Calculated properties

Task: estimate the r²SCAN+rVV10 result for monoclinic K5InSe4(1 0 -1) surface (No. 11).
Answer: surface energy σ 0.32 J/m²

Q: What does AMSET (on r²SCAN's bands) give for orthorhombic Ba2GeP2N6 (No. 20) (wavelength: 248, thickness: 2000, diameter: 50, bias: 3, gap: HSE06, bands: semilocal)?
A: The μe in the photodiode is 7.7 cm²/Vs and the μh (photodiode) is 3.5 cm²/Vs.

Q: What does r²SCAN give for cubic Ba4Al6O13 (No. 217)?
A: The bulk elastic modulus is 87 GPa.

Task: estimate the r²SCANh result for rhombohedral Li2Sn2TeSe2 (No. 166).
Answer: E_form -0.76 eV atom⁻¹

Q: What does Boltzmann equation in r²SCAN give for orthorhombic CsCdGaF6 (No. 62) (temperature: 300)?
A: The average frequency-normalised phonon broadening at room temperature at the r2SCAN level is 8.7 %.

Q: What does r²SCAN give for orthorhombic Cu6Zn6Al (No. 42)?
A: The V/N is 12.8 Å³/atom.

Q: What does r²SCAN+U, of the electrons alone, at long wavelengths give for tetragonal Li4WO5 (No. 79)?
A: The refractive index anisotropy (Δn) is 0.035 and the refractive index is 1.951.

When TaSbO4 (stibiotantalite, Pna21) is measured, the density is 7.5 g/cm³ (single crystal, specific gravity). When TaSbO4 (Pna21) is measured, the band gap is 3.7 eV (powder, diffuse reflectance).
Task: estimate the HSE result for TaSbO4 (P21/c).
Answer: theoretical smallest direct gap 4.41 eV, theoretical E_gap with SO coupling 4.23 eV, calculated density 7.02 g cm⁻³ and energy relative to competing phases 38 meV/atom

Task: estimate the Boltzmann equation in PET-MAD, on a structure that the potential relaxed and DFT didn't result for tetragonal RbMo2F7 (No. 139) (temperature: 300).
Answer: proportion of lattice thermal conductivity due to interband phonon tunnelling at room temperature (Boltzmann transport, machine-learned interatomic potential) 7.81 %, relative contribution of four-phonon processes to the scattering of heat-carrying modes at room temperature, from the Boltzmann transport equation with a machine-learned potential 13.0 %, mean free path above which phonons carry half of the heat at room temperature (Boltzmann transport, machine-learned potential) 11.4 nm, κph(300 K) along a from Boltzmann transport with a machine-learned force field 3.86 W/m·K, κL along b at room temperature (BTE, MLIP) 3.86 W/m·K and κL,c(300 K) from MLIP + phonon BTE 1.05 W/m·K

Task: estimate the r²SCAN+rVV10 result for MgNiSn (F-43m).
Answer: calculated density 6.07 g cm⁻³, energy relative to competing phases 28 meV/atom, atomisation energy per atom 3.63 eV atom⁻¹ and electronic DOS g(EF) 0.50 per eV per atom

Q: What does r²SCAN give for orthorhombic Au2Be3 (No. 63)?
A: The G is 38 GPa and the Young's modulus is 105 GPa.

Q: What does r²SCAN+U give for MgVO2 (R-3m)?
A: The calculated density is 4.61 g cm⁻³ and the energy relative to competing phases is -1 meV/atom.